DFT results

ordered TiPtGe0.5Si0.5 (space group R3m, no. 160), point defect Hf_Ti (site 1 of 4), 8.33% Hf-doped by HSE06 hybrid DFT -> cell length a 4.176 Å, c 40.95 Å, mean distance between the dopant and its 4 nearest neighbours 2.636 Å, ΔV_atom/V_atom 0.932 %
Pd8Au2Te (space group C2/m, no. 12) by BLYP (remark: doubtful: it includes the strain energy of another functional's geometry) -> formation energy 0.0 eV/atom
Ca3Rh (space group Pnma) by r2SCAN meta-GGA -> cell length a 7.701 Å, lattice constant b 9.520 Å, c 6.472 Å, ρ_calc 3.124 g/cc, average nearest-neighbour interatomic distance 2.873 Å, minimum nearest-neighbour distance 2.814 Å
α-quartz silica, point defect Ge_O, substitution level 1/18 by HSE06 hybrid DFT -> calculated widest band gap in the vicinity of the Fermi level 2.319 eV, calculated gap between the highest occupied and lowest unoccupied levels 2.083 eV; vs experiment: SiO2 (P3221): optical gap 8.5 eV (the onset of absorption, not the exciton's peak, at 80 K, by optical absorption, on a single crystal)
KTiPSe5 (001) (space group C2/m, no. 12), d_slab = 13.1 Å by DFT-LDA (remark: doubtful: it includes the strain energy of another functional's geometry) -> surface energy per unit area 0.1 J/m^2
ordered LiBiSe0.5S0.5 (space group Pm, no. 6) by PET-OMAD-S+D3(BJ) (machine-learned potential) -> ΔH_mix relative to LiBiS (P21/m) and LiBiSe (P21/m) -3.144 meV atom⁻¹
GaAlBAs3 (space group Cm), neutral As vacancy (site 2 of 3), 36-atom cell by DD-r2SCANH (remark: doubtful) -> M_tot per cell 0.500 μB, maximum local spin moment 0.212 μB
Cd2ZnTe3 (space group P1), neutral Cu interstitial, 36-atom cell, from the pure elements by DFT (PBEsol) -> E_form 2.0 eV
Ga4Al3P7 (space group Imm2, no. 44), point defect In_Ga (site 2 of 2), substitution level 1/8 by r2SCAN+SOC -> substitutional energy 0.4 eV
AgSnInSe3 (space group Cmcm), (010) surface, 13.4 Å film by r2SCAN+rVV10 -> ionisation energy 5.2 eV
Sc2BiS (11-20) (space group R-3m, no. 166), d_slab = 5.7 Å by HSE06 hybrid DFT (remark: doubtful: it includes the strain energy of another functional's geometry) -> surface energy per unit area 0.9 J/m^2
Hf2Ge (space group I4/mcm, no. 140), point defect Pb_Ge, substitution level 1/8 by HSE12 -> density of states within about 0.4 eV of the Fermi energy 0.245 states/eV per atom
ordered CuGaS1.5Te0.5 (space group C2, no. 5), point defect Pb_Ga, substitution level 1/8 by r2SCAN+rVV10 (remark: doubtful: the moment doesn't fit the electron count, so bands are partly filled on this k-mesh) -> M_tot per cell 0.879 μB, maximum local spin moment 0.097 μB
MgTiN2 (11-20) (space group R-3m, no. 166), d_slab = 4.5 Å by DFT-LDA -> work function Φ 4.3 eV
Mo3S2Se4 (space group Cm), sheet, 1 layer by r2SCAN+D3(BJ) -> average nearest-neighbour interatomic distance 2.457 Å, vertical distance between the top and bottom atoms 3.386 Å, cell length a 3.259 Å, lattice constant b 16.92 Å
LaAg2Al3 (space group P6/mmm, no. 191), point defect Zr_La, substitution level 1/9 by HSE06 hybrid DFT -> density of states within about 0.4 eV of the Fermi energy 0.239 states/eV per atom